In the lab, InTe (Fm-3m) shows a volume of 29.22 Å³/atom (diffraction).
Q: What does r²SCAN+rVV10 give for tetragonal indium(II) telluride (No. 140)?
A: The average volume per atom is 32.0 Å³/atom.

Q: What does r²SCAN+rVV10 give for LiFeScS3 (No. 36)?
A: The theoretical minimum direct energy gap is 0.59 eV.

Task: estimate the PBE result for Nb3Mn3Ge2As (No. 189).
Answer: theoretical E_gap 0.00 eV

In the lab, LaMg3 (Fm-3m) shows a formation enthalpy of -51.7 kJ/mol (DO3).
Task: estimate the PBE result for LaMg3 (Fm-3m).
Answer: ΔH_f -0.14 eV per atom

Q: What does r²SCAN+rVV10 give for AgBiS2 (silver bismuth disulfide) (No. 166)?
A: The magnetization M is 0.00 μB/atom.

Q: What does r2SCAN give for OsIr4Cu3 (P-6m2)?
A: The ρ_calc is 17.80 g/cm³, the formation energy with respect to competing phases is 61 meV per atom, the cohesive energy (E_coh) is 5.98 eV per atom and the Fermi-level density of states is 0.60 per eV per atom.

Q: What does PBE give for Lu2RhZn (No. 225)?
A: The ρ_calc is 10.74 g/cm³, the formation energy with respect to competing phases is 23 meV per atom, the cohesive energy (E_coh) is 4.41 eV per atom and the Fermi-level density of states is 0.62 per eV per atom.

Task: estimate the optB86b-vdW result for LuOCl (lutetium oxide chloride) (No. 129).
Answer: magnetization M 0.00 μB/atom

Task: estimate the r²SCAN+rVV10 result for RbOH·3H2O (Amm2).
Answer: ΔH_f -1.19 eV per atom

Task: estimate the r2SCAN result for CsTiVF6 (F-43m).
Answer: magnetization M 0.00 μB/atom

Task: estimate the r2SCAN result for Sr2AuSb (No. 225).
Answer: ΔH_f -1.07 eV per atom

Q: What does vdW-DF-cx give for Tl2S (thallous sulfide) (No. 164)?
A: The magnetization M is 0.00 μB/atom.

Q: What does vdW-DF-cx give for Tb2Cl5F (No. 6)?
A: The average volume per atom is 22.3 Å³/atom.

Q: What does r2SCAN give for Ga2SnTe3 (R3m)?
A: The ΔH_f is -0.35 eV per atom.

Q: What does a learned potential, on a structure that the potential relaxed and DFT didn't give for Na5BO4 (No. 82)?
A: The volume after relaxation with a machine-learning interatomic potential instead of DFT is 12.02 Å³/atom, the MLFF formation energy E_form of the MLFF-optimised structure without DFT re-optimisation is -1.821 eV per atom and the ML-potential decomposition energy (negative if stable, structure relaxed by the potential and not by DFT) is 166 meV per atom.

Q: What does r²SCAN+U give for CsCoO2 (No. 5)?
A: The ρ_calc is 4.91 g/cm³ and the formation energy with respect to competing phases is 119 meV per atom.